Calculated properties

With PBE0@PBE, we obtain for NaO4Re (I41/a) a computed direct band gap of 5.979 eV.

With PBE+D3(BJ), we obtain for B2 LuAu (Pm-3m) (+1.5% biaxial strain in the (001) plane) (remark: without LO-TO splitting) a highest phonon wavenumber at q = 0 (without LO–TO splitting) of 90 cm⁻¹.

In the lab, unstrained SiC (3C, F-43m) shows a band gap of 2.2 eV (298 K). With HSE06, we obtain for 3C-carborundum (F$\bar{4}$3m, no. 216) (+1.5% strain applied along the [111] axis) a computed VBM–CBM gap of 2.20 eV.

Calculations on AlBN$_{2}$ (P$\bar{4}$m2, no. 115) (+2% biaxial (110) strain at constant perpendicular cell length) with PW91 yield a computed VBM–CBM gap of 3.10 eV.

With r2SCAN, we obtain for AgTi$_{2}$ (I4/mmm, no. 139) an average volume per atom of 17.1 Å³ per atom.

Calculations on NbWGeSi$_{3}$ (P4mm, no. 99) with r2SCAN yield a lowest optical phonon frequency at Γ (imaginary shown as negative) of 145.4 cm⁻¹, a 300 K lattice-scattering resistivity along c of 48.24 μΩ cm, an e-ph coupling constant of 0.207 and an electronic mean free path ℓ at 300 K of 13.59 nm.

As measured, ZnS (P63mc) has a band gap of 3.91 eV (2H, 2 K, gap at Gamma). With rSCAN, we obtain for wurtzite ZnS (P63mc) a computed direct band gap of 2.849 eV.

With LDA, we obtain for NaCl-type ZrB (Fm-3m) (on the lattice of ZrC) a DOS within ~0.2 eV of E$_{F}$ of 0.511 states/eV per atom and a mean carrier speed at the Fermi energy of 6.935 10⁵ m/s.

With r2SCAN, we obtain for layered lithium cobaltate (external pressure of 15 GPa) a conduction-band effective mass of 1.71 m0.

With LDA, we obtain for AgHgS (Cmcm) a DOS within ~0.2 eV of E$_{F}$ of 0.387 states/eV per atom.

With PBEsol, we obtain for AlGaN$_{2}$ (R3m, no. 160) ((0001) plane strained biaxially by -1.6%) a longitudinal sound speed in the polycrystalline material of 8.674 km/s, a v$_{t}$ (polycrystal) of 4.795 km/s and an elastic-constant Debye temperature T$_{D}$ of 722.4 K.

With PBEsol, we obtain for TiSi$_{3}$C$_{4}$ (P$\bar{4}$m2, no. 115) (+2% biaxial (001) strain at constant perpendicular cell length) a directionally averaged hole effective mass (harmonic mean) of 0.666 m0, a strain energy of 12.01 meV/atom and an average of the two in-plane principal stresses (tension taken as positive) of 8.717 GPa.

Calculations on MoTaNb (I4mm, no. 107) with r2SCAN yield an E$_{form}$ of -0.13 eV/atom.

Calculations on 3R-CaGe2 (R-3m) with PBEsol yield a DOS within ~0.2 eV of E$_{F}$ of 0.196 states/eV per atom, a mean carrier speed at the Fermi energy of 4.528 10⁵ m/s, a Hill-averaged shear modulus G$_{H}$ of 41.07 GPa, a modulus of elasticity (Hill average) of 98.72 GPa, a c$_{11}$ of 109.2 GPa and a c$_{12}$ of 29.47 GPa.

With PBEsol, we obtain for B$_{2}$AsSb (P$\bar{4}$m2, no. 115) ((001) plane strained biaxially by -1.5%) a strain energy of 5.868 meV/atom and an average of the two in-plane principal stresses (tension taken as positive) of -4.020 GPa.

In experiments on unstrained NaBr (Fm-3m), the volume is 26.65 Å³/atom (305 K, diffraction). With r2SCAN, we obtain for rock-salt sodium bromide (Fm$\bar{3}$m, no. 225) ((110) plane strained biaxially by -1%) an average volume per atom of 25.7 Å³ per atom.